A freestanding sheet of In2 S1 Se1 (space group Pmn21) (2 layers) was studied in r2SCAN+D3(BJ), where its cleavage energy Ecl equals 0.26 J m⁻².
Cd1 S2 Te1 Zn2 (space group P3m1) was studied in r²SCAN, where its me* equals 0.15 m_0.
Within HISS, a substitutional iridium impurity at the tantalum site (site 2 of 2) in O11 Sr1 Ta4 (space group P6322) (1 in 8) is found to have a calculated HOMO-LUMO energy gap ΔEHL of 3.115 eV, a net magnetic moment of the simulation cell (spin only) of 2 μB and a maximum spin magnetic moment on a single atom of 1.060 μB.
Within r²SCAN, the Hg2 S1 Te2 Zn1 (11-20) surface (space group P3m1) (6.5 Å film) is found to have an ionization potential (IP) of 5.49 eV.
A substitutional arsenic impurity at the oxygen site (site 1 of 4) in Cd1 O4 Zn3 (space group P21) (1 in 16) was studied in HSE (remark: doubtful), where its calculated largest energy gap near the Fermi level equals 0.787 eV. In the lab, Cd1 O4 Zn3 (alloy, P63mc) shows a band gap of 2.46 eV (film, near-band-edge luminescence).
Ga1 Ir1 O4 (space group I41md) was studied in r²SCAN, where its a-axis length equals 6.334 Å, its unit-cell edge length c equals 6.143 Å, its crystallographic density Dx equals 8.783 g/cm³, its mean NN distance equals 1.926 Å and its mean Ga–neighbor distance (6 nearest neighbors) equals 1.965 Å.
A substitutional chlorine impurity at the selenium site (next to 1 Cu and 2 Ga) in Cu1 Ga4 In1 Se8 (space group P-42m) (1 in 16) was studied in mBEEF, where its calculated largest energy gap near the Fermi level equals 0.594 eV and its calculated HOMO-LUMO energy gap ΔEHL equals 0.000 eV.
A neutral tungsten vacancy defect in Hf1 N4 Nb2 W1 (space group P-6m2) (32-atom cell) was studied in AM05, where its DOS within ~0.4 eV of EF equals 0.306 states/eV per atom.
the Rh1 Ru4 Sc5 (110) surface (space group P4/mmm) (9.0 Å film) was studied in PET-MAD-S 1.6 (machine-learned potential), where its surface formation energy equals 2.13 J m⁻².
Within HSE, a substitutional oxygen impurity at the nitrogen site (site 1 of 8) in Al2 In1 N4 Sc1 (space group P3m1) (1 in 32) (remark: doubtful: it includes the strain energy of another functional's geometry) is found to have a substitutional energy of -1.88 eV.
Na2 Pt1 S2 (space group Cmc21) was studied in HSE, where its calculated largest energy gap near the Fermi level equals 2.253 eV and its calculated HOMO-LUMO energy gap ΔEHL equals 2.253 eV.
Within HSE, Si substituting for Al (next to 6 Al and 4 Ni) in CaNi5Al7 (space group C2) (1 in 14) is found to have a DOS within ~0.4 eV of EF of 0.319 states/eV per atom.
Ni3 Pt1 (space group R-3m) was studied in HISS, where its calculated Eg equals 0.00 eV.
Cd substituting for Al (site 1 of 5) in MgLa2Al7 (space group P-4m2) (1 in 28) was studied in LDA, where its DOS within ~0.4 eV of EF equals 0.467 states/eV per atom.
the C2 O1 Zr3 (010) surface (space group C2/m) (4.9 Å film) was studied in r²SCAN, where its surface formation energy equals 2.50 J m⁻².
Within r²SCAN, Fe1 Ir7 (space group Fm-3m) is found to have a DOS within ~0.4 eV of EF of 0.827 states/eV per atom and a maximum spin magnetic moment on a single atom of 3.403 μB.
Nb4 O15 Sr5 (space group P-3m1) was studied in HSE, where its E_f equals -3.07 eV per atom.
the La2 Lu1 O6 Sc1 (11-20) surface (space group P3m1) (3.7 Å film) was studied in SOGGA, where its ionization potential (IP) equals 3.90 eV.
Within HLE16, V3O7 (space group Pmmn) is found to have a maximum spin magnetic moment on a single atom of 1.296 μB.
Within PET-MAD-S 1.6+D3(BJ) (machine-learned potential), At2 Br5 Cl1 (space group Cm) is found to have a volume of 34.9 Å^3/atom.
Within optB88-vdW, a neutral tungsten vacancy defect (site 2 of 3) in S9 Se1 Ta2 W3 (space group R3m) (45-atom cell, from the pure elements) (remark: doubtful: it includes the strain energy of another functional's geometry) is found to have an energy of formation of 5.38 eV.
Lu1 Nb1 O8 Si2 (space group I-4) was studied in DSH, where its calculated largest energy gap near the Fermi level equals 5.350 eV and its calculated HOMO-LUMO energy gap ΔEHL equals 5.350 eV.
Cd3 Te7 Zn4 (space group R3m) was studied in HSE, where its calculated largest energy gap near the Fermi level equals 1.707 eV and its calculated HOMO-LUMO energy gap ΔEHL equals 1.707 eV.
Within GGA-PBEsol, a substitutional selenium impurity at the phosphorus site in As3 In4 P1 (space group Pm) (1 in 4) (remark: doubtful) is found to have a substitutional energy of -0.23 eV.